Simulation summary

Measurements on GaTe (C2/m) find a volume of 29.94 Å³/atom (diffraction). When epsilon-GaTe is calculated with CHGNet 0.3.0+D3(BJ) (machine-learned potential), the volume is 29.7 Å³/atom.
We ran GGA-PBEsol on Ge2 Mg1 N4 Pb1 (Cm) and found that its density is 6.505 g/cm³, its mean distance to the nearest neighbour is 1.926 Å, its lattice constant a is 9.134 Å, its lattice constant b is 5.604 Å, its lattice constant c is 5.197 Å and its β of the conventional cell is 123.8 °.
When Ag3 As1 Ca3 P2 (P6̄2m) (P6̄2m atomic arrangement with 44% mixed pairs) is calculated with LDA (remark: doubtful: it includes the strain energy of another functional's geometry), the energy relative to the P-62m order with 67% unlike pairs is 4.638 meV/atom.
When S6 Ti2 Zr1 (P3̄m1) is calculated with MACE-MPA-0+D3(BJ) (machine-learned potential), the energy of formation is -1.45 eV/atom.
We ran GGA-PBEsol on C4 Ge4 Nb3 Si5 (Pm) and found that its mean distance from the Nb site to its first shell of neighbours is 2.218 Å.
When ordered NiGe₀.₁₂₅Si₀.₈₇₅ (R3) is calculated with MACE-MPA-0 (machine-learned potential) (remark: without LO-TO splitting), the top optical phonon is 362 cm-1.
When Al4 Ni1 Pt3 (R3) is calculated with GGA-PBE, the volume is 14.3 Å³/atom.
We ran GGA-PBE on Hf2Ta3WC6 (C2) (-1% uniaxial strain along [100]) and found that its density of states within about 0.4 eV of the Fermi level is 0.296 states/eV per atom, its energy relative to the unstrained cell is 1.877 meV/atom and its uniaxial stress, positive in tension is -4.781 GPa.